{"formula": "Y6Cu2S", "sg": "P2_1/c, monoclinic", "xc": "r²SCAN", "volume [Å³ per atom]": 26.1}
{"formula": "Ni5CoSe8", "sg": "F-43m, cubic", "xc": "r²SCAN", "volume [Å³ per atom]": 17.9}
{"formula": "CaAl2SiO4(OH)4", "sg": "I4_1/a, tetragonal", "xc": "r²SCAN", "volume [Å³ per atom]": 8.8, "expt.": "volume = 8.92 Å³/atom (diffraction)"}
{"formula": "CuBe2GaS4", "sg": "I-42m, tetragonal", "xc": "r²SCAN", "volume [Å³ per atom]": 16.4}
{"formula": "AgPuMo2O8", "sg": "I-4, tetragonal", "xc": "r²SCAN", "volume [Å³ per atom]": 13.4}
{"formula": "LiSrEuTeO6", "sg": "Pc", "xc": "r²SCAN", "volume [Å³ per atom]": 12.4}
{"formula": "KPdInCl6", "sg": "P312, trigonal", "xc": "r²SCAN+rVV10", "volume [Å³ per atom]": 27.6}
{"formula": "Na2LiP", "sg": "P63/mmc", "xc": "r²SCAN", "volume [Å³ per atom]": 20.0}